GaIn4P2Sb3 (R3m, #160) by PET-OMat-S (machine-learned potential) -> shear modulus (Hill average) 21.99 GPa, Young's modulus (Hill average) 56.45 GPa, elastic constant C11 75.22 GPa, elastic constant C12 28.32 GPa, elastic constant C13 24.76 GPa, elastic constant C33 84.95 GPa
Ba3S8Sn2Sr (C2, #5) by PBEsol -> electron effective mass 0.46 m_e
HfScZr3 (Cm, #8), biaxially strained by +2.4% in the (001) plane, cell otherwise fixed by PET-OMat-S (machine-learned potential) (remark: without LO-TO splitting) -> highest zone-center phonon 170 cm-1
AlPt4Ti (Cmmm, #65), +2% isotropic strain within the (001) plane by HSE06 (remark: without LO-TO splitting) -> highest zone-center phonon 371 cm-1
PdNi2Ga (P4/mmm), on the lattice of PdNi2Al by rMS-RPBEl -> magnetic moment 0.23 μB/atom
Bi2La3Se (Immm, #71) by PBEsol -> bulk modulus 59 GPa
Cl3IMgRb2 (Immm, #71) by PBEsol -> volume 33.2 Å³/atom
AlAs2In3Sb2 (P3m1, #156) by PBEsol -> shear modulus (Hill average) 22.47 GPa, Young's modulus (Hill average) 58.67 GPa, elastic constant C11 80.41 GPa, elastic constant C12 37.74 GPa, elastic constant C13 28.47 GPa, elastic constant C33 102.3 GPa
Hg4Zn3Se2Te5 (R3m), +2.4% biaxial strain in the (11-20) plane, other dimensions held by Stillinger-Weber (force field) (remark: without LO-TO splitting) -> highest zone-center phonon 280 cm-1
AsPSe8Y2 (C2, #5) by r2SCAN+D3(BJ) -> lowest optical phonon at the zone centre (negative if imaginary) 50.43 cm⁻¹
Ta3Ni (P4/mmm) by PBEsol -> elastic Debye temperature 253.8 K
TaZn3 (P-6m2, #187) by MS2 -> volume 15.1 Å³/atom
GeLa2MoO8 (I-4, #82), +0.8% isotropic strain within the (001) plane by PBEsol -> static dielectric constant 17.7
CuGaZn (P-62m, #189) by PBEsol -> formation energy -0.03 eV/atom
Al2Ga2Se3Te3 (Cm, #8) by vdW-DF3-opt2 -> volume 26.0 Å³/atom
Al2CNSc6 (Fm-3m, #225), +1.2% [111] uniaxial strain by PBEsol -> resistivity at 300 K 22.3 μΩ cm
CsN2 (I4/mmm, #139), in the unit cell of CsO2 by r2SCAN+SOC -> computed band gap 0.00 eV
MnCoTe (F-43m), +3% uniaxial strain along [111], other dimensions held by LDA -> magnetic moment 1.33 μB/atom
BiFO3S (P21/m, #11) by SevenNet-0 (machine-learned potential) -> volume 17.7 Å³/atom
MoN6W2 (C222, #21), P = 1.5 GPa by r2SCAN+D3(BJ) -> lowest optical phonon at the zone centre (negative if imaginary) -58.51 cm⁻¹
FeMnRu4V2 (I4/mmm, #139) by PBEsol -> bulk modulus 257 GPa
SrPt2ZnGa (I-4m2) by r2SCAN -> density 10.24 g/cm³, mean distance to the nearest neighbour 2.696 Å, lattice constant a 4.244 Å, lattice constant c 11.04 Å, mean distance from the Ga site to its 8 nearest neighbours 2.774 Å
As2Ga3InSb2 (R3m, #160), -3% isotropic strain within the (11-20) plane by PET-OMat-S (machine-learned potential) -> lowest optical phonon at the zone centre (negative if imaginary) 22.38 cm⁻¹
zinc-blende ZnO by rigid-ion Morse (force field) -> volume 11.7 Å³/atom [lab value: ZnO (P63mc): volume 11.80 Å³/atom (diffraction)]